First-principles data

formula & symmetry & case & functional & remark & result & experimental value \\
\hline
Si$_{2}$Ge$_{3}$C$_{3}$ & R3m & - & GFN1-xTB (tight binding) & - & highest Γ-point phonon frequency of the simulation cell 604.5 cm⁻¹ & - \\
GeSb$_{2}$Te$_{4}$ & - & Vac$_{Sb}^{0}$ center (site 1 of 2) in a sheet, 28-atom cell, from the pure elements & PBE & - & formation enthalpy 1.0 eV & - \\
tetragonal SiS2 & I-42d & (110) surface, 7.6 Å film & HSE06 & - & calculated E$_{g}$ 3.4 eV & - \\
NbSSe & P-3m1 & sheet, 1 layer & PBEsol & doubtful & workfunction 6.0 eV & - \\
(10$\bar{1}$0)-oriented C14 ZrAl$_{2}$ surface & - & 9.1 Å film & PBEsol & - & surface formation energy 1.9 J/m² & - \\
rhombohedral MoS$_{2}$ & - & ultrathin sheet, 4 layers & PBE+D3(BJ) & doubtful & ionization potential (IP) 5.1 eV & MoS2 (2H monolayer, P63/mmc): ionisation energy = 6.02 eV (monolayer, UPS) \\
MnFeAs & P$\bar{6}$2m & - & PBE+rVV10L & - & magnetic moment 1.5 Bohr magnetons per atom & - \\
ordered Sn$_{0.125}$Si$_{0.875}$C & Pm & C$_{i}^{0}$ center, 32-atom cell, from the pure elements & MACE-MPA-0 (machine-learned potential) & - & formation enthalpy 3.4 eV & - \\